{"compound": "LaGaAl3 (100) surface", "space_group": "I4mm, No. 107", "system": "slab thickness = 8.5 Å", "method": "BEEF-vdW", "N(E) within ~0.2 eV of EF [states/eV per atom]": 0.485}
{"compound": "Ti5Ru4Cu", "space_group": "P4/m", "system": "(101) surface, 11.1 Å film", "method": "hybrid DFT (HSE06)", "N(E) within ~0.2 eV of EF [states/eV per atom]": 0.511}
{"compound": "W2MoVSe8", "space_group": "Pmm2", "system": "neutral W vacancy (site 2 of 2), 24-atom cell, from the pure elements", "method": "rev-vdW-DF2", "formation enthalpy [eV]": 4.46}
{"compound": "IrRh", "space_group": "P4/mmm, No. 123", "system": "neutral interstitial B, 32-atom supercell", "method": "DFT (r2SCAN)", "N(E) within ~0.4 eV of EF [states/eV per atom]": 1.108}
{"compound": "InGaP2", "space_group": "Cm, No. 8", "method": "DFT (r2SCAN)", "E_form [eV per atom]": -0.42}
{"compound": "Sn2ZnO3", "space_group": "Pmmn, No. 59", "system": "atomically thin sheet, 2 ML", "method": "HSE06+D3", "computed direct band gap [eV]": 2.255}
{"compound": "Mo2PtC", "space_group": "P-3m1, No. 164", "system": "N substituting for C, 1 in every 9 substituted", "method": "SOGGA", "N(E) within ~0.4 eV of EF [states/eV per atom]": 0.704}
{"compound": "Hf5S8Se2", "space_group": "P3m1, No. 156", "system": "neutral Se vacancy (site 2 of 2), 45-atom cell, chemical potentials of the pure elements", "method": "r2SCAN+D3(BJ)", "formation enthalpy [eV]": 3.89}
{"compound": "Si4CGe3", "space_group": "Pmm2, No. 25", "system": "B substituting for C, 1 in every 4 substituted", "method": "DFT (r2SCAN)", "unit-cell edge length a [angstrom]": 3.687, "lattice constant b [angstrom]": 7.467, "c-axis lattice parameter [angstrom]": 5.285, "average distance from the impurity site to the 4 nearest atoms [angstrom]": 2.088, "atomic volume change ΔΩ/Ω0 [%]": 0.964}
{"compound": "LaPdZn", "space_group": "Pnma", "method": "hybrid DFT (HSE06)", "computed bandgap energy [eV]": 0.00}
{"compound": "La2Rh4CuSn3", "space_group": "P-4m2", "system": "neutral Sn-on-Rh antisite (site 3 of 3), 30-atom cell", "method": "DFT (r2SCAN)", "mean radial displacement of the defect's first coordination shell (positive outward) [angstrom]": 0.218, "maximum host-atom displacement [angstrom]": 0.423}
{"compound": "Pb2O3 (001) surface", "space_group": "Pnma, No. 62", "system": "slab thickness = 11.7 Å", "method": "HISS", "remark": "doubtful: the cells may differ in a second way, such as a distortion that only some of them made, so their differences needn't come from the stated change", "computed bandgap energy [eV]": 2.52}
{"compound": "ZrNiGe (001) surface", "space_group": "P4/nmm, No. 129", "system": "slab thickness = 12.8 Å", "method": "DFT (r2SCAN)", "N(E) within ~0.2 eV of EF [states/eV per atom]": 0.401}
{"compound": "cubic BaSnO3", "space_group": "Pm-3m, No. 221", "method": "DFT (r2SCAN)", "V/N [Å^3/atom]": 14.1, "experiment": "volume 13.87 Å³/atom (diffraction)"}
{"compound": "thortveitite (Sc2Si2O7)", "system": "In substituting for Si, 1 in every 8 substituted", "method": "DFT-LDA", "remark": "doubtful: it includes the strain energy of another functional's geometry", "energy of substitution [eV]": 7.20}
{"compound": "Hf3TiBi4", "space_group": "Pmmn", "system": "neutral Bi-on-Ti antisite, 32-atom cell", "method": "OFR2", "N(E) within ~0.4 eV of EF [states/eV per atom]": 0.679}